Computed values

- La3RuPb in Pnma: r2SCAN density 7.79 g/cm³, energy above competing phases -20 meV/atom, cohesive energy 4.78 eV/atom, states at Fermi level 0.81 per eV per atom
- Ir2SiO7 in P21: r2SCAN+rVV10 volume 12.0 Å³ per atom
- Pd₁₃Ni₂ (031) in P-1: r2SCAN surface energy 1.53 J/m²
- CdPbCs₂O₄ in I-4: HSE06 calculated band gap 2.33 eV
- GaY₄N₅ in Cmcm: r2SCAN volume 14.3 Å³ per atom
- magnesium dimolybdate (MgMo₂O₇) in P2₁/c: r2SCAN net moment 0.00 μB per atom
- TiNi₃O₅ in P6₃/mmc: r2SCAN+U density 4.97 g/cm³, energy above competing phases 341 meV/atom
- RuInSrO₅ in Fmmm: r2SCAN largest atomic moment 0.43 μB, magnetisation 0.00 T, lead of parallel spins over the best other order -5 meV per magnetic atom
- Pd₁₃Co₂Ti₂Hf₃ in C2/m: r2SCAN (remark: the magnetic order is undecided) net moment 0.00 μB per atom
- Au₂SbI in P4/mmm: r2SCAN+rVV10 energy of formation 0.04 eV per atom
- NbAuMnS₄ in P2/m: r2SCAN+rVV10 net moment 0.71 μB per atom
- w-aluminium nitride: r2SCAN density 3.27 g/cm³, energy above competing phases -1623 meV/atom, cohesive energy 5.82 eV/atom [experiment: density = 3.26 g/cm³ (hexagonal, theoretical), cohesive energy = 1113 kJ/mol (heats of formation)]
- WFe₂O₆ in Cmc2₁: r2SCAN+U volume 14.5 Å³ per atom [experiment: WFe2O6 (Pbcn): volume = 10.59 Å³/atom (diffraction)]
- Ba2MgIrO6 in R-3m: r2SCAN volume 13.7 Å³ per atom
- HfAlScMgO₆ in R3: r2SCAN bulk modulus 176 GPa
- Cu₄Li₂₂O₁₃ in C2/m: HSE06 calculated least direct gap 3.29 eV
- Sr₂GeO₃ in P2₁/c: r2SCAN energy of formation -2.52 eV per atom
- Hf6FeAl2 in P-62m: r2SCAN density 11.18 g/cm³, energy above competing phases 13 meV/atom, cohesive energy 5.82 eV/atom, states at Fermi level 0.88 per eV per atom
- CuPd₃Ni₄ in P4/mmm: r2SCAN (remark: the magnetic order is undecided) largest atomic moment 0.89 μB, magnetisation 0.44 T, size of the spin polarisation at Fermi level 54 %, lead of parallel spins over the best other order 1 meV per magnetic atom
- CuV2S4 in Fd-3m: r2SCAN+rVV10 largest atomic moment 1.46 μB, magnetisation 0.30 T, size of the spin polarisation at Fermi level 99 %, lead of parallel spins over the best other order 10 meV per magnetic atom
- AlGaMg₆Li₆P₈ in I-4m2: r2SCANh energy of formation -0.79 eV per atom
- magnesium telluride (MgTe) in P4₂/mnm: r2SCAN+rVV10 volume 34.8 Å³ per atom [experiment: MgTe (P63mc): volume = 32.42 Å³/atom (diffraction)]
- Sn2SiO4 in P2: r2SCAN+rVV10 energy of formation -2.11 eV per atom
- PdFeAs₃Se in P2₁: PBEsol shear modulus 57 GPa, Young's modulus 150 GPa
- K3SbTe4 in I-43m: r2SCAN+rVV10 net moment 0.00 μB per atom
- PdGeS₃ in Pnnm: HSE06 calculated least direct gap 2.44 eV
- TiLaSbS₆ in Cmc2₁: r2SCAN+rVV10 calculated band gap 0.25 eV
- SnLi in R-3m: r2SCAN net moment 0.00 μB per atom
- Ta4CrSi3 in I4/mcm, (112) surface: r2SCAN surface energy 2.52 J/m²
- AlMo3O6 in R-3: r2SCAN+U largest atomic moment 1.72 μB, magnetisation 0.00 T, lead of parallel spins over the best other order -317 meV per magnetic atom
- NbCr₄Ni₃O₁₂ in P1: r2SCAN+U bulk modulus 206 GPa
- beta-indium(II) selenide in P6₃/mmc: DD-r2SCANH with spin-orbit coupling excess of the least direct gap over the band gap by DD-r2SCANH 0.00 eV